Calculated properties

formula	space group	system	method	remark	result	measured
Cu2CdGeSe2Te2	P1	ordering with P1 symmetry, 50% of pairs unlike	r2SCAN	-	ρ_calc 5.759 g/cc; average nearest-neighbour interatomic distance 2.476 Å; cell parameter a 7.217 Å; b 7.251 Å; lattice parameter c 8.434 Å	-
Fe8Au	Immm	spins alternating (001) planes	MS-PBEl	-	net magnetization 0.00 μ_B/atom	-
ordered Hf0.5Zr0.5GeO4	Pm	-	r2SCAN	-	harmonic average of the effective mass of holes over crystal directions 2.369 m0	-
ordered Hf0.5Zr0.5SnS4	P2/m	+6.75% shear deformation between [100] and [010]	SCAN+rVV10	-	theoretical energy gap 0.34 eV	-
ordered InP0.4Sb0.6	Immm	-	PBEsol	-	cell volume per atom 24.5 Å³ per atom	-
TiRuSi	Pnma	-1% [010] uniaxial strain	r2SCAN+D3(BJ)	-	cell volume per atom 14.2 Å³ per atom	unstrained TiRuSi (Ima2): volume = 14.16 Å³/atom (diffraction)
Cd4BeSTe4	R3m	-	r2SCAN	-	single-crystal elastic constant C33 86.13 GPa; single-crystal elastic constant C44 14.02 GPa; Hill-averaged Poisson ratio 0.339; polycrystalline longitudinal sound velocity 3.518 km s⁻¹; speed of sound (shear waves, polycrystal) 1.734 km s⁻¹; Debye temperature from elastic constants 185.3 K	-
MgMoO4	I4_1/a	-	PBEsol	-	single-crystal elastic constant C11 174.9 GPa; single-crystal elastic constant C12 72.69 GPa; single-crystal elastic constant C13 78.82 GPa; single-crystal elastic constant C33 130.2 GPa; single-crystal elastic constant C44 13.49 GPa	-
LaNi3PtGa6	Amm2	-	AM05	-	electronic DOS in a window of about ±0.4 eV centered on the Fermi energy 0.415 states/eV per atom	-
YPt2Ge2	P4/nmm	under 12 GPa pressure	HISS+SOC	-	theoretical energy gap 0.00 eV	-
AsN2F5	Immm	-	evGW@r2SCAN	-	theoretical direct band gap 11.60 eV	-
Hf6Sn2As	P-62m	-	PET-OMat-S (machine-learned potential)	-	E_f -0.48 eV/atom	-
VNbWRu3	P4mm	+1.6% (001) biaxial strain, out-of-plane dimension fixed	r2SCAN	-	average nearest-neighbour interatomic distance 2.633 Å; smallest first-neighbour distance of ruthenium 2.516 Å; maximum first-shell bond length around ruthenium 2.964 Å	-
Y2Si2O7	Fd-3m	+0.5% [110] uniaxial strain	PET-MAD-S 1.6 (machine-learned potential)	-	cell volume per atom 10.1 Å³ per atom	unstrained Y2Si2O7 (C2/m): volume = 12.91 Å³/atom (100 K, diffraction)
Ta2Cr3Fe	R-3m	-	PBEsol	-	cell volume per atom 13.1 Å³ per atom	-
LiInSi	F-43m	-	HSE06	-	theoretical direct band gap 1.331 eV	-
FeRh2Pt3	P3m1	-	optPBE-vdW	doubtful: it includes the strain energy of another functional's geometry	E_f -0.01 eV/atom	-
Ba2SiSe2S2	P2_1/m	-	r2SCAN	doubtful	harmonic average of the effective mass of holes over crystal directions 0.540 m0	-
Ti3InN2	P6_3/mmc	under 16 GPa pressure	BEEF-vdW	-	electronic DOS in a window of about ±0.4 eV centered on the Fermi energy 0.495 states/eV per atom	-
P3Cl14Br	I4/m	-3% [110] uniaxial strain	HSE06	-	theoretical energy gap 2.81 eV	-
PbMg2Cl6	P-31m	+2.25% shear deformation between [1-100] and [11-20]	PBEsol	-	onset energy of strong light absorption (abs. coeff. 10/μm) 4.192 eV; reflectance at 589 nm 12.26 %; RI at 589 nm 2.077; extinction coefficient at 589 nm 0.000; RI at 193 nm 1.308; extinction coefficient at 193 nm 0.771	-
Ti4Co2CuIn4	P2/m	-	SevenNet-l3i5 (machine-learned potential)	-	incompressibility 91 GPa	-
Co3PtGe4	C2/m	lattice parameters set to Co3NiGe4 values	r2SCAN	-	Debye temperature from elastic constants 412.4 K	-
layered perovskite Ca3Ti2O7	-	+1.5% (001) biaxial strain, out-of-plane dimension fixed	PBEsol	-	energy difference ΔE with respect to the unstrained lattice 5.737 meV atom⁻¹; ⟨σ_∥⟩ (tension positive) 5.128 GPa	-
Zr2PdCu	P4/mmm	+1% [110] uniaxial strain	EAM (force field)	doubtful: it relaxed to a cell whose proportions differ from the given one's by over 8%	cell volume per atom 18.1 Å³ per atom	-
Mg2IrZnO6	R3	+1.5% shear deformation between [11-20] and [0001]	r2SCAN	-	electronic DOS in a window of about ±0.2 eV centered on the Fermi energy 0.716 states/eV per atom; energy difference ΔE with respect to the unstrained lattice 0.382 meV atom⁻¹; shear stress τ 0.768 GPa	-
Ta2B	I4/mcm	-	PET-OMat-S (machine-learned potential)	-	cell volume per atom 13.8 Å³ per atom	volume = 13.56 Å³/atom (diffraction)
Rb2CaSnTe4	I-42m	-	HSE06	-	theoretical energy gap 2.10 eV	-
La3Cu3Sb4	I-43d	+1.5% biaxial strain in the (110) plane	HSE06	-	onset energy of strong light absorption (abs. coeff. 10/μm) 1.387 eV; reflectance at 589 nm 52.27 %; RI at 589 nm 4.464; extinction coefficient at 589 nm 2.748; RI at 193 nm 1.201; extinction coefficient at 193 nm 2.171	-
Y2InGa2N5	I4mm	on the lattice of Sc2InGa2N5	r2SCAN	-	average nearest-neighbour interatomic distance 2.067 Å; mean distance d_avg of the 6 nearest atoms from the Y site 2.276 Å	-
Ni2In-type MnFeGe	-	-	WC	-	net magnetization 1.32 μ_B/atom	-
Cs2MoF6	P-3m1	-	PBEsol	-	reflectance at 589 nm 6.643 %; RI at 589 nm 1.694; extinction coefficient at 589 nm 0.000; RI at 193 nm 1.346	-